When tetragonal Ba7GaBi2O2 (1 0 0) (space group No. 139) (thickness t = 7.9 Å) is calculated with optPBE-vdW, the work function is 2.72 eV.
We ran PET-OMat-S (machine-learned potential) on hexagonal Mg2CuAl (0001) (space group No. 194) (thickness t = 12.6 Å) and found that its surface energy is 0.71 J/m².
We ran vdW-DF2 on the (010) surface of AgH3NBr (space group P21/m) (11.8 Å film) and found that its ionization energy is 5.65 eV.
We ran PBEsol on the (101) surface of K2SCl4Br2 (space group I4/m) (5.7 Å film) and found that its surface energy is 0.07 J/m².
When monoclinic Sc2V2O7 (0 1 0) (space group No. 12) (thickness t = 4.4 Å) is calculated with r2SCAN+D3(BJ), the largest spin moment on one atom is 0.806 μB.
We ran HSE06 on orthorhombic Zr3Pt3ZnAl2 (0 1 0) (space group No. 38) (thickness t = 12.2 Å) and found that its computed band gap is 0.00 eV.
We ran DSH on N-site Se (site 1 of 4) in monoclinic Hf3N2O3 (space group No. 8) (1/8 substitution) (remark: doubtful) and found that its computed widest gap near the Fermi level is 1.756 eV.
We ran PBEsol on monoclinic Tl16AlGa (space group No. 12) and found that its volume is 27.5 Å³ per atom.
When monoclinic Pb8S2Te5Se (space group No. 10) is calculated with HSE06, the energy of mixing from Pb4SSe3 and Pb4STe3 in the R-3m structure is 4.796 meV/atom.
When undoped In2S3 (I41/amd) is measured, the band gap is 2.12 eV (powder, optical characterisation). When In-site Ti in rhombohedral In2S3 (space group No. 167) (1/16 substitution) is calculated with r2SCAN+rVV10, the computed widest gap near the Fermi level is 1.167 eV and the computed gap between filled and empty levels is 0.000 eV.
We ran PBEsol on a neutral vacant Zn site in trigonal BaCaZn2Ga2 (space group No. 164) (24-atom cell, chemical potentials of the pure elements) (remark: doubtful) and found that its formation energy is 1.18 eV.
We ran PBEsol on O-site N in monoclinic CaOF (space group No. 12) (1/8 substitution) and found that its computed gap between filled and empty levels is 0.516 eV.
We ran HSE06+D3(BJ) on a neutral vacant Se site (site 1 of 4) in trigonal GaAlTeSe (space group No. 156) (supercell of 48 atoms) and found that its computed widest gap near the Fermi level is 0.942 eV and its computed gap between filled and empty levels is 0.942 eV.
We ran BEEF-vdW on La6Ru6Zn2Cd (space group Immm) and found that its density of states within about 0.4 eV of the Fermi level is 0.818 states/eV per atom.
When hexagonal Nb2AuC (space group No. 194) is calculated with PBEsol, the density of states within about 0.4 eV of the Fermi level is 0.533 states/eV per atom.
When cubic MgZnPt6 (space group No. 225) is calculated with HSE06, the formation energy is -0.55 eV per atom.
We ran r2SCAN+SOC on a neutral Sc vacancy in ScTiSnN (space group P-3m1) (32-atom cell, from the pure elements) (remark: doubtful: it includes the strain energy of another functional's geometry) and found that its formation energy is 3.25 eV.
We ran HSE06 on monoclinic Ni2Pd2Au3In2 (space group No. 8) and found that its computed band gap is 0.00 eV.
We ran HSE06 on Cu substituting for Co in CoAlSi (space group F-43m) (1 in 8) and found that its substitution energy is -0.11 eV.
When hexagonal MnFe3 (space group No. 194) is calculated with MEAM (force field) (remark: without LO-TO splitting), the highest zone-center phonon is 249 cm⁻¹.
We ran r²SCAN on Ti-site Si (12-fold site) in tetragonal Ti5Se4 (space group No. 87) (1/15 substitution) and found that its lattice constant a is 9.793 Å, its lattice constant c is 3.407 Å, its mean distance from the doped site to its 12 nearest neighbours is 2.820 Å and its change in volume per atom is -0.252 %.
We ran r²SCAN on CrS2 (space group Pa-3) and found that its lattice constant a is 5.766 Å.
We ran PBEsol on a neutral Sn-on-Ge antisite (site 5 of 5) in SnSi4Ge5 (space group Imm2) (30-atom cell) and found that its computed gap between filled and empty levels is 0.197 eV.
We ran r2SCAN+SOC on monoclinic BaPt2GeBi (1 0 0) (space group No. 11) (thickness t = 9.5 Å) and found that its density of states within about 0.2 eV of the Fermi level is 0.515 states/eV per atom.